First-principles data

[r2SCAN meta-GGA] Sr₂CuRuO₆ (Cm, #8) (remark: the magnetic order is undecided): largest site-resolved magnetic moment = 1.33 μB, magnetisation μ_0M = 0.00 T
[r2SCAN meta-GGA] CaSiTeO₆ (P6₃22, #182): density ρ = 4.52 g cm⁻³, energy above the lowest-energy combination of other phases = 16 meV per atom, atomization energy per atom = 5.20 eV per atom
[r2SCAN+rVV10] Mn₃In₂Cl₈ (R3̄m, #166): density ρ = 3.22 g cm⁻³, energy above the lowest-energy combination of other phases = 41 meV per atom, atomization energy per atom = 3.45 eV per atom
[r2SCAN+U] Ni5SiO7 (R3m): bulk modulus B = 202 GPa
[r2SCAN meta-GGA] PdCu₄₇Ge₆ (P6̄, #174): cell volume per atom = 11.9 Å^3/atom
[r2SCAN+rVV10] Rb2Au (P-3m1) (remark: the magnetic order is undecided): net spin moment = 0.13 μB/atom
[the RPA on parting layers (on PBEsol's orbitals, with r2SCAN+rVV10's spacing and relaxation)] 2H-MoS2 (P63/mmc): exfoliation energy per unit area at the RPA level = 21.7 meV/Å^2
[r2SCAN meta-GGA] KInMo₃O₈ (P6₃mc, #186): net spin moment = 0.00 μB/atom
[r2SCAN meta-GGA] RhSnCl₅(100) surface (P2₁/c, #14): surface formation energy = 0.02 J m-2
[r2SCAN meta-GGA] Hf₂Ru₄SnSi(113) surface (P4/mmm, #123): surface formation energy = 2.41 J m-2
[r2SCAN meta-GGA] CsLuO₂(0001) surface (P6₃/mmc, #194): VBM depth below vacuum = 1.75 eV
[r2SCAN meta-GGA] Re₃C₂ (P6̄m2, #187): cell volume per atom = 10.9 Å^3/atom
[r2SCAN meta-GGA] Mn₂SbTe (I4̄2d, #122): ΔH_f = -0.21 eV per atom
[r2SCAN meta-GGA] CsNb₂O₄ (Pmm2, #25) (remark: the magnetic order is undecided): net spin moment = 0.04 μB/atom
[r2SCAN meta-GGA] PaNi (Cmcm, #63): bulk modulus B = 120 GPa
[HSEsol] K₅AgPb₃I₁₂ (Pm, #6): cell volume per atom = 46.0 Å^3/atom
[the Bethe-Salpeter equation (on r2SCAN's bands)] RbNaGe2O5 (P21/c): BSE binding energy of the lowest singlet exciton = 1.003 eV, energy of the first bright exciton relative to the lowest singlet exciton = 9 meV, energy difference ΔE between the first non-dark singlet state and the lowest singlet state = 9 meV, total oscillator strength per unit volume of the lowest-energy bright exciton = 0.43 per nm³, f_osc (first bright exciton, optimal polarization) = 1.3 per nm³, singlet–triplet exchange splitting of the lowest exciton = 246.5 meV
[r2SCAN meta-GGA] ScMnCo (P4mm): shear modulus G = 58 GPa, Young's modulus (Y) = 144 GPa
[r2SCAN meta-GGA] Ir₂Zn₂B (Immm, #71): cell volume per atom = 13.4 Å^3/atom [lab value: Ir2Zn2B (Cmcm): volume = 12.73 Å³/atom (diffraction)]
[r2SCAN meta-GGA] ScMg₂Ni (P4mm, #99): density ρ = 3.35 g cm⁻³, energy above the lowest-energy combination of other phases = 34 meV per atom, atomization energy per atom = 3.23 eV per atom, electronic density of states at the Fermi level N(E_F) = 0.55 per eV per atom
[r2SCAN meta-GGA] MnRh₂Ga₃ (P3̄m1, #164): largest site-resolved magnetic moment = 3.67 μB, magnetisation μ_0M = 0.00 T, modulus of the electron spin polarization P(E_F) = 0.00 %, min(E_non-FM) − E_FM = -28 meV per magnetic atom
[r2SCAN+rVV10] BaCd₂Te₃ (Pmn2₁, #31): cell volume per atom = 37.8 Å^3/atom
[r2SCAN meta-GGA] Ga₂Nb₃HS₆ (P3̄c1, #165): net spin moment = 0.00 μB/atom
[DD-r2SCANH with spin-orbit coupling] Zn3BeTe4 (Pmn21): offset of the lowest direct gap above the band gap computed with DD-r²SCANH = 0.00 eV